Simulation summary

At the r2SCAN+U level, W₂VAlO₈ in P2/c, monoclinic (remark: the magnetic order is undecided) shows a maximum local moment m_max of 1.52 μB, a saturation magnetization of 0.00 T and a magnetic energy difference ΔE = E_other − EFM (lowest-energy other order) of -0.2 meV per magnetic atom.
According to DD-RSH-CAM with spin-orbit coupling, Zn2GeS4 in I-4 has a calculated difference between the lowest direct and fundamental band gaps (E_dir − Eg) in DD-RSH-CAM of 0.00 eV.
At the r2SCAN+rVV10 level, Ba3As2 in Pnma shows a heat of formation of -1.34 eV/atom.
At the r2SCAN+rVV10 level, ZnNa₂Br₄ in Pnma, orthorhombic shows an average volume per atom of 28.7 Å³ per atom. As measured, ZnNa2Br4 (Pnma) has a volume of 29.81 Å³/atom (diffraction).
At the r2SCAN+rVV10 level, SiTeS in P2₁/c, monoclinic shows a theoretical density of 3.68 g cm⁻³, a decomposition energy (negative if stable) of 17 meV/atom and a cohesion energy of 3.85 eV/atom.
According to a calculation of effective masses (r2SCAN on HSE06+D3's structure, without spin-orbit coupling), copper zinc silicon sulfide in Pmn2₁, orthorhombic has an energy separation to the next band at the valence band maximum of 0.15 eV.
At the r2SCAN meta-GGA level, Ga₂TeSe₂ in Cc, monoclinic shows a magnetization M of 0.00 μB per atom.
At the r2SCAN meta-GGA level, V6CoPd in Pm-3 shows a maximum local moment m_max of 0.96 μB, a saturation magnetization of 0.08 T, an absolute DOS spin polarization at EF of 24 % and a magnetic energy difference ΔE = E_other − EFM (lowest-energy other order) of 11 meV per magnetic atom.